Calculated properties

| compound | space group | case | theory | remark | result | measured |
|---|---|---|---|---|---|---|
| CuO₂F | C222₁, no. 20 | (001) plane strained biaxially by -3% | HLE17 | - | D(E) averaged from about 0.2 eV below to about 0.2 eV above EF 0.202 states/eV per atom | - |
| YMgAl₄ | F4̄3m, no. 216 | - | DFT (r2SCAN) | - | calculated bandgap 0.00 eV | - |
| C4H6N4O3S2 | P-1 | -1.5% biaxial strain in the (100) plane, other dimensions held | rVV10 | - | calculated direct gap Eg,dir 3.218 eV | - |
| GeTe | Pmma, no. 51 | - | HSE06+D3(BJ) | doubtful: it includes the strain energy of another functional's geometry | E_f 0.07 eV per atom | GeTe (R3m): formation enthalpy -0.173 eV/atom (298 K) |
| YAuSTe | R-3m | - | hybrid DFT (HSE06) | - | calculated bandgap 0.59 eV | - |
| Ni2Ag2Cu3Al3 | Cm | at 12 GPa | PET-OMat-S (machine-learned potential) | - | volume per atom 13.0 Å3/atom | - |
| LaFeSnN | P4/nmm, no. 129 | treated as non-magnetic | DFT (PBEsol) | - | volume per atom 17.7 Å3/atom | - |
| beta-BeO | - | -2% uniaxial deformation along [100] | DFT (PBEsol) | - | conduction-band effective mass 0.59 mₑ | - |
| Y3PdNiCuSi3 | P-6 | +2.4% biaxial strain in the (0001) plane | DFT (PBEsol) | - | volume per atom 17.6 Å3/atom | - |
| CoPt₂ | I4₁/amd, no. 141 | ↑↓↑↓ spin stacking of (110) planes | optPBE-vdW | - | D(E) averaged from about 0.4 eV below to about 0.4 eV above EF 1.595 states/eV per atom; highest spin magnetic moment among all atomic sites 1.738 μB | - |
| Cs₂KTiF₆ | Fm3̄m, no. 225 | - | DFT (LDA) | - | net magnetization 0.10 μB/atom | - |
| Sc₃PtMn₂ | P4/mmm, no. 123 | - | DFT (PBEsol) | - | volume per atom 16.2 Å3/atom | - |
| CH4As2Te | P21/c | - | HSE06+D3(BJ) | - | calculated bandgap 1.87 eV | - |
| TiCuSiP | P4/nmm, no. 129 | lattice parameters set to ZrCuSiP values | MS2 | - | D(E) averaged from about 0.2 eV below to about 0.2 eV above EF 0.242 states/eV per atom | - |
| C₁₀H₁₈Br₂N₄S₂Sn | P1̄, no. 2 | P = 2 GPa | r²SCAN+D3(BJ) | - | d_max from C to its first coordination shell 1.348 Å; volumetric change -10.99 % | - |
| Nb₄W₃Mo₂ | P3̄m1, no. 164 | - | DFT (r2SCAN) | - | unit-cell edge length a 4.537 Å; lattice parameter c 8.413 Å; crystallographic density Dx 12.35 g/cm³; avg. NN distance rNN 2.743 Å | - |
| C11b Cr₂Al | - | +2% uniaxial deformation along [100] | PET-MAD-S 1.6 (machine-learned potential) | - | energy difference ΔE with respect to the unstrained lattice 3.500 meV atom⁻¹; applied uniaxial stress (σ > 0 for tension) 4.658 GPa | - |
| Fe4CoAl5 | P4/mmm | - | MACE-MPA-0 (machine-learned potential) | - | modulus of rigidity (Hill average) 101.5 GPa; Young's modulus E in the Hill approximation 249.9 GPa; elastic stiffness coefficient c11 236.7 GPa; elastic stiffness coefficient c12 118.9 GPa; elastic stiffness coefficient c13 112.8 GPa; elastic stiffness coefficient c33 233.7 GPa | - |
| enargite-type Cu₃PSe₄ | - | +1% uniaxial deformation along [100] | evGW0@r²SCAN | doubtful: the result may owe much to the strain of another method's geometry | calculated direct gap Eg,dir 0.681 eV | unstrained Cu3PSe4 (Pmn21): band gap 1.35 eV (optical band gap) |
| FeNiSb | P6̄2m, no. 189 | - | DFT (PBEsol) | not the ground state | net magnetization 0.69 μB/atom | FeNiSb (C1_b half-Heusler, F-43m): saturation moment per atom 0.787 μB |
| Ru₂AgCu₃ | Amm2, no. 38 | +1.5% uniaxial deformation along [001] | PET-OMat-S (machine-learned potential) | - | energy difference ΔE with respect to the unstrained lattice 1.133 meV atom⁻¹; applied uniaxial stress (σ > 0 for tension) 1.771 GPa | - |
| Pt5InGe | P4/mmm | -1.5% biaxial strain in the (001) plane | DFT (PBEsol) | - | D(E) averaged from about 0.2 eV below to about 0.2 eV above EF 0.425 states/eV per atom; energy difference ΔE with respect to the unstrained lattice 6.698 meV atom⁻¹; average of the two in-plane principal stresses (tension taken as positive) -4.569 GPa | - |
| NaReO₄ | I4₁/amd, no. 141 | - | DFT (PBEsol) | - | harmonic average of the effective mass of holes over crystal directions 2.845 mₑ; elastic stiffness coefficient c11 40.41 GPa; elastic stiffness coefficient c12 9.05 GPa; elastic stiffness coefficient c13 31.12 GPa; elastic stiffness coefficient c33 47.03 GPa | - |
| TiPdPb | F4̄3m, no. 216 | - | DFT (PBEsol) | - | harmonic average of the effective mass of holes over crystal directions 0.857 mₑ; modulus of rigidity (Hill average) 41.49 GPa; Young's modulus E in the Hill approximation 111.7 GPa; elastic stiffness coefficient c11 165.6 GPa; elastic stiffness coefficient c12 98.69 GPa | - |
| Ni₅CoCu₄Bi₂ | Cm, no. 8 | - | DFT (LDA) | - | D(E) averaged from about 0.4 eV below to about 0.4 eV above EF 0.883 states/eV per atom; spin polarization near EF -33.20 %; highest spin magnetic moment among all atomic sites 1.500 μB | - |
| SbAlPAs | Pmm2, no. 25 | - | DFT (r2SCAN) | - | crystallographic density Dx 4.123 g/cm³; avg. NN distance rNN 2.526 Å; unit-cell edge length a 3.939 Å; lattice parameter b 3.959 Å; lattice parameter c 13.15 Å; mean distance between the antimony site and the 4 closest atoms 2.729 Å | - |
| InGa₃BAs₅ | R3m, no. 160 | - | mBEEF | - | volume per atom 22.1 Å3/atom | - |
| GaBr2I | C2/m | at 6 GPa | HSE06+D3(BJ) | - | calculated bandgap 3.64 eV | - |
| TlPbGeO₃F | P6̄m2, no. 187 | P = 15 GPa | hybrid DFT (HSE06) | - | volume per atom 16.4 Å3/atom | - |
| anatase-type ZrO₂ | I4₁/amd, no. 141 | - | rigid-ion Morse (force field) | - | volume per atom 14.2 Å3/atom | ZrO2 (P21/c): volume 11.74 Å³/atom (diffraction) |
| SnBiTe₃ | R3̄, no. 148 | - | r²SCAN+D3(BJ) | doubtful: it includes the strain energy of another functional's geometry | E_f -0.20 eV per atom | - |
| FePtPd₂ | P3m1, no. 156 | - | SevenNet-l3i5 (machine-learned potential) | - | softest optical mode frequency at q = 0 (negative if unstable) 55.51 cm-1 | - |